According to PET-OMAD-S (machine-learned potential), CdTe₅ (Pmna, orthorhombic) has an atomic volume of 31 Å3/atom. According to PET-OMat-S (machine-learned potential), MnP-type PdGe has an atomic volume of 17 Å3/atom. Experimentally, it has a volume of 15.75 Å³/atom (diffraction). At the MACE-MPA-0 (machine-learned potential) level, CaPb₂ (P6₃/mmc, hexagonal) (remark: doubtful) shows an atomic volume of 32 Å3/atom. According to PET-OMAD-S (machine-learned potential), ordered Na₀.₅Li₀.₅S (P6₃/mmc, hexagonal) (-3% biaxial strain parallel to (0001)) has an atomic volume of 18 Å3/atom. At the SevenNet-0+D3(BJ) (machine-learned potential) level, MgCd₂HgTe₄ (Pm, monoclinic) (-0.75% strain applied along the [010] axis) shows an atomic volume of 34 Å3/atom. At the PBE+D3(BJ) level, HfPtS₄ (P2/m, monoclinic) shows an atomic volume of 20 Å3/atom. According to GGA-PBEsol, NaLaTi₂O₆ (I-42m, tetragonal) (under an applied pressure of 2 GPa) has an atomic volume of 11 Å3/atom. At the PET-OMat-S (machine-learned potential) level, CuPt-ordered GaP₀.₅As₀.₅ (R3m, rhombohedral) (+0.75% biaxial strain parallel to (11-20)) shows an atomic volume of 23 Å3/atom. According to PET-OMat-S (machine-learned potential), MoAl₂ (I4/mmm, tetragonal) has an atomic volume of 15 Å3/atom. According to PET-OMAD-S (machine-learned potential), LiLaZn₄Ge₄ (P4mm, tetragonal) has an atomic volume of 19 Å3/atom. According to GGA-PBEsol, TiVGe₄ (F222, orthorhombic) has an atomic volume of 15 Å3/atom. According to GGA-PBEsol, Cu4In3GaO8 (C2/m) has an atomic volume of 13 Å3/atom. At the PET-OMAD-S (machine-learned potential) level, 3C-AlN (-2% biaxial strain parallel to (111)) shows an atomic volume of 10 Å3/atom. When unstrained AlN (P63mc) is measured, the volume is 10.43 Å³/atom (diffraction). According to GGA-PBEsol, La₂ScTa (Pmm2, orthorhombic) has an atomic volume of 25 Å3/atom. According to PET-OMat-S (machine-learned potential), B20 RuSi has an atomic volume of 13 Å3/atom. According to GGA-PBEsol, NiAuSi₄ (P4/mmm, tetragonal) (under an applied pressure of 1.5 GPa) has an atomic volume of 15 Å3/atom.